Ba2ZrS4 (I4/mmm); rev-vdW-DF2; cell volume per atom 27.6 Å³ per atom
antifluorite K$_{2}$Se (Fm$\bar{3}$m); HSE06; cell volume per atom 38.1 Å³ per atom; vs lab value: volume = 37.69 Å³/atom (diffraction)
PbF2 (Fm-3m); HSE06; cell length a 5.952 Å; vs lab value: a = 5.93 Å (CaF2 type (C1), phase stable above 200 C)
tetragonal Ba9 O30 Sr1 Ti10 (P4); LDA; ε$_{∞}$ 6.38
bixbyite-type Tm$_{2}$S$_{3}$; HSEsol (remark: 4f levels left out); calculated energy band gap 3.03 eV; vs lab value: Tm2S3 (cubic): band gap = 2.43 eV
monoclinic In1 Rb1 S2 (C2/c); PBE+D3; cell volume per atom 29.6 Å³ per atom; vs lab value: volume = 29.33 Å³/atom (diffraction)
tetragonal I4 S1 Tl6 (P4/mnc); r²SCAN+rVV10, corrected for spin-orbit coupling; enthalpy of formation -0.57 eV atom⁻¹; vs lab value: formation enthalpy = -595 kJ/mol, or -0.561 eV per atom (at 298 K, by electromotive force measurements)
perovskite MgNi$_{3}$C; revPBE+D3; Ni spin moment 0.00 Bohr magnetons
ilmenite NiTiO$_{3}$; optB88-vdW; calculated energy band gap 1.22 eV
rhombohedral Ca3 Li1 O6 Os1 (R$\bar{3}$c); B3LYP; calculated minimum vertical gap between the valence and conduction bands 2.90 eV
orthorhombic Cd2 O4 Sn1 (Pbam); r²SCAN+rVV10; cell volume per atom 12.6 Å³ per atom; vs lab value: volume = 12.51 Å³/atom (diffraction)
MgZn2-type HfAl$_{2}$; r²SCAN-L; cell volume per atom 16.9 Å³ per atom
alpha-BeH$_{2}$ (Ibam); HSEsol; enthalpy of formation -0.10 eV atom⁻¹; vs lab value: BeH2 (phase not stated): formation enthalpy = -4.6 kcal/mol, or -0.0665 eV/atom (298.15 K)
EuTiO3 (Pm-3m); r²SCAN+D4; cell volume per atom 11.8 Å³ per atom; vs lab value: volume = 11.91 Å³/atom (diffraction)
B1 BaO; HSEsol; cell volume per atom 20.5 Å³ per atom
orthorhombic Cs1 Lu7 S11 (Cmce); vdW-DF2; enthalpy of formation -2.18 eV atom⁻¹
Bi2Mo2O9 (P21/c); LDA (remark: the highest of several in any direction); ω$_{LO}$(Γ) 915 1/cm
cubic Laves phase LuFe$_{2}$; BLYP; enthalpy of formation -0.19 eV atom⁻¹
rhombohedral Cr1 O6 Sc3 (R$\bar{3}$); vdW-DF-cx; enthalpy of formation -3.30 eV atom⁻¹
HoMnO3 (P63cm); PBE+D3; enthalpy of formation -2.74 eV atom⁻¹
cubic SrTiO3 (Pm-3m); r²SCAN+D4; bulk modulus 192 GPa; vs lab value: bulk modulus = 176 GPa
Mg1 O1; r2SCAN; cell volume per atom 9.2 Å³ per atom; vs lab value: volume = 9.35 Å³/atom (300 K, diffraction)
full-Heusler Ni$_{2}$MnSn; revPBE; cell volume per atom 14.2 Å³ per atom; vs lab value: volume = 13.91 Å³/atom (diffraction)
CsCl-type TlBr (Pm$\bar{3}$m); rVV10; TO phonon frequency at Γ 45.0 1/cm; vs lab value: zone-centre TO phonon = 43 cm⁻¹ (infrared reflectivity oscillator fit)
tetragonal Mo1 O5 V1 (P4/n); r²SCANh; enthalpy of formation -2.33 eV atom⁻¹
monoclinic B3 Ca4 Gd1 O10 (Cm); LAK; rigidity modulus μ of the isotropic aggregate 45.1 GPa; E (polycrystalline average) 119 GPa; isotropic Poisson ratio ν 0.318; C$_{11}$ 175 GPa; C$_{12}$ 69.4 GPa; C$_{13}$ 85.5 GPa
cubic Ce1 In3 (Pm$\bar{3}$m); BEEF-vdW; cell volume per atom 27.1 Å³ per atom; vs lab value: volume = 25.80 Å³/atom (diffraction)
filled skutterudite LaRu$_{4}$P$_{12}$; vdW-DF-cx; cell volume per atom 15.4 Å³ per atom
zinc-blende GaSb (F-43m); OFR2; P-wave velocity 4.36 km s⁻¹; transverse elastic wave velocity 2.43 km s⁻¹; Θ$_{D}$ 263 K; vs lab value: longitudinal speed of sound = 4.26 km/s (298 K), transverse speed of sound = 2.52 km/s, Debye temperature = 265 K
Cr$_{2}$AlC MAX phase (P6$_{3}$/mmc); HSE06+D3; rigidity modulus μ of the isotropic aggregate 123 GPa; E (polycrystalline average) 278 GPa; isotropic Poisson ratio ν 0.127; C$_{11}$ 278 GPa; C$_{12}$ 32.6 GPa; C$_{13}$ 46.5 GPa; vs lab value: shear modulus = 121 GPa (ceramic), Young's modulus = 282 GPa (polycrystal, 298 K, dense hot-pressed sample), Poisson's ratio = 0.2
tetragonal spinel LiZnNbO$_{4}$; revPBE+D3; ε$_{∞}$ 4.52
cubic perovskite KTaO$_{3}$; rVV10; enthalpy of formation -2.90 eV atom⁻¹; vs lab value: formation enthalpy = -2.919 eV/atom (perovskite, powder, calorimetry)